DFT results

In the lab, Cs1 Se3 Y1 Zn1 (Cmcm) shows a volume of 29.82 Å³/atom (153 K, diffraction).
Q: What does vdW-DF3-opt2 give for Cs1 Se3 Y1 Zn1 in Cmcm, #63?
A: The volume is 29 Å³/atom.

Task: estimate the SCAN result for Fe1 In1 Rh2 in P4/mmm, #123 (at 12 GPa).
Answer: net magnetic moment 1.1 μB/atom

Task: estimate the r2SCAN result for Cd1 Mg1 S2 in Pmmn, #59.
Answer: formation energy -1.2 eV/atom

Q: What does LDA give for N2 Zr3 in R-3c, #167?
A: The density of states within about 0.2 eV of the Fermi level is 0.437 states/eV per atom.

Q: What does r2SCAN give for Cs3ClBr2 in P-3m1 (remark: without LO-TO splitting)?
A: The highest zone-center phonon frequency is 123 cm-1.

Q: What does LDA give for Pb4 Se2 Te3 Zn1 in I-4m2, #119 (remark: doubtful: it includes the strain energy of another functional's geometry)?
A: The formation energy is -0.1 eV/atom.

Task: estimate the optB88-vdW result for In2 Se4 Sr1 in I422, #97.
Answer: formation energy -1.0 eV/atom

Task: estimate the r2SCAN result for Al1 B2 Ga1 N4 in R3m, #160 (at 3 GPa).
Answer: lowest optical phonon at the zone centre (negative if imaginary) 135.7 cm⁻¹, mean lattice thermal conductivity at 300 K 26.64 W/(m K), lattice thermal conductivity across the c axis at 300 K 30.75 W/(m K) and mean lattice thermal conductivity at 300 K with a single isotope of each element 27.46 W/(m K)

Task: estimate the r2SCAN result for Hf1 O8 Si2 Sn1 in C2/m, #12.
Answer: transverse speed of sound in a polycrystal 4.619 km/s and elastic Debye temperature 711.0 K

As measured, KNbO3 (P4mm) has a volume of 12.98 Å³/atom (diffraction).
Q: What does HSE06 give for rhombohedral KNbO3 in R3m?
A: The volume is 13 Å³/atom.

In experiments on Cs1 I3 (Pnma), the volume is 47.45 Å³/atom (diffraction).
Task: estimate the HISS result for Cs1 I3 in R-3m, #166.
Answer: volume 49 Å³/atom

Task: estimate the r2SCAN result for Br1 H4 I1 Li2 O2 in Pmm2, #25 (uniaxial strain ∥ [001]: +0.5%).
Answer: volume 14 Å³/atom

Task: estimate the r2SCAN+D3(BJ) result for HfSnPt3Se10 in P3m1 (at 1.5 GPa).
Answer: lowest optical phonon at the zone centre (negative if imaginary) 18.81 cm⁻¹

Task: estimate the PBEsol+DMFT result for Nb1 O4 W1 in Imm2, #44.
Answer: largest lasting moment of a d shell in the paramagnet 0.087 μB, largest instantaneous moment of a d shell 1.462 μB and mass enhancement of the quasiparticles 1.028

Task: estimate the HSE12s result for Ca1 Cu1 in Pm-3m, #221.
Answer: theoretical band gap 0.0 eV

Q: What does PET-MAD-S 1.6 (machine-learned potential) give for As3 Cu1 Ge2 in Imm2, #44 (remark: without LO-TO splitting)?
A: The highest zone-center phonon frequency is 267 cm-1.